Mg2TiO3(SeO3) (P-1), no spin | r2SCAN+rVV10 | formation enthalpy -2.52 eV/atom
FeCoHoCl7 (P-1) | r2SCAN+U+rVV10 | formation enthalpy -1.71 eV/atom
OsTi2Sr2KO9 (P4mm) | r2SCAN+U | formation enthalpy -2.81 eV/atom
Cr6PdGa4 (Cmc21) | DFT-r2SCAN | formation enthalpy -0.09 eV/atom
Ga2Ru2MnGe (P4mm) | DFT-r2SCAN | formation enthalpy -0.26 eV/atom
Ta2Fe3Co (R-3m) | DFT-r2SCAN | formation enthalpy -0.08 eV/atom
Sn2AuSiAs3 (P-1) | r2SCAN+rVV10 | formation enthalpy 0.02 eV/atom
FeSiN2 (Pna21) | DFT-r2SCAN | formation enthalpy -0.73 eV/atom
xenotime-type lutetium orthophosphate | DFT-r2SCAN | formation enthalpy -3.26 eV/atom [experiment: formation enthalpy = -1956 kJ/mol (powder, 298.15 K, oxide-melt solution calorimetry)]
InAl2TiO6 (R32) | r2SCAN+U | formation enthalpy -2.96 eV/atom
Al5Be11Co10 (P4/mmm) | DFT-PBEsol | formation enthalpy -0.39 eV/atom
Hf3P4 (C2/m) | r2SCAN+rVV10 | formation enthalpy -1.00 eV/atom